First-principles data

K3Au3Bi2 in R-3m, start: HSE06 by G0W0 from HSE06 => least direct gap by G0W0 from HSE06 1.45 eV, excess of the least direct gap over the band gap by G0W0 from HSE06 0.03 eV
Ta₄O₇Cl₅ in No. 65, start: HSE06 by G0W0 from HSE06 => least direct gap by G0W0 from HSE06 3.06 eV, excess of the least direct gap over the band gap by G0W0 from HSE06 0.10 eV
KBa₂ScS₄ in No. 65, start: HSE06 by G0W0 from HSE06 => least direct gap by G0W0 from HSE06 3.74 eV, excess of the least direct gap over the band gap by G0W0 from HSE06 0.00 eV
Rb2Sn2O3 in R-3m by G0W0 from HSE06 => least direct gap by G0W0 from HSE06 2.64 eV, excess of the least direct gap over the band gap by G0W0 from HSE06 0.00 eV
InSe in No. 12, start: HSE06 by G0W0 from HSE06 => least direct gap by G0W0 from HSE06 2.08 eV, excess of the least direct gap over the band gap by G0W0 from HSE06 0.00 eV; vs experiment: InSe (rhombohedral, R3m): smallest direct gap = 1.35 eV
MoO₃ in No. 129, start: HSE06 by G0W0 from HSE06 => least direct gap by G0W0 from HSE06 1.01 eV, excess of the least direct gap over the band gap by G0W0 from HSE06 0.00 eV; vs experiment: MoO3 (orthorhombic alpha-MoO3, Pnma): smallest direct gap = 3.2 eV (nanostructure, diffuse reflectance spectroscopy)
CsCaSb in No. 129, start: HSE06 by G0W0 from HSE06 => least direct gap by G0W0 from HSE06 3.02 eV, excess of the least direct gap over the band gap by G0W0 from HSE06 0.16 eV
BaCaAsF in No. 129, start: HSE06 by G0W0 from HSE06 => least direct gap by G0W0 from HSE06 3.20 eV, excess of the least direct gap over the band gap by G0W0 from HSE06 0.23 eV